At the SevenNet-0 (machine-learned potential) level, SrLa7 (space group Immm, no. 71) shows a volume of 39.6 A^3/atom.
At the MACE-MPA-0 (machine-learned potential) level, LiCd2GaSeS3 (space group Cm, no. 8) shows a volume of 24.3 A^3/atom.
According to r2SCAN, AgAu4Sn (space group C2/m, no. 12) has a volume of 18.4 A^3/atom.
At the MACE-MPA-0 (machine-learned potential) level, ZnCuAl4O8 (space group F-43m) shows a volume of 9.8 A^3/atom.
At the r2SCAN+D3(BJ) level, ScPoBr (space group Pmmn, no. 59) shows a volume of 31.7 A^3/atom.
According to r2SCAN, Ti4ZnAlC2 (space group Amm2) has a volume of 13.8 A^3/atom.
At the r2SCAN level, K2IrBr6 (space group C2/m, no. 12) shows a volume of 30.5 A^3/atom.
At the r2SCAN level, NbAu4 (space group R-3m) shows a volume of 17.6 A^3/atom.
According to r2SCAN+D3(BJ), La2GeI2 (space group R-3m, no. 166) has a volume of 37.7 A^3/atom. As measured, La2GeI2 (R-3m) has a volume of 37.51 Å³/atom (diffraction).
According to PBEsol, NbMo6 (space group R-3, no. 148) has a volume of 15.6 A^3/atom.
At the HSE06 level, α-Na2UO4 shows a volume of 14.0 A^3/atom. When Na2UO4 (Pccn) is measured, the volume is 14.49 Å³/atom (diffraction).
According to r2SCAN, Ti2CO (space group I41/amd, no. 141) has a volume of 10.0 A^3/atom.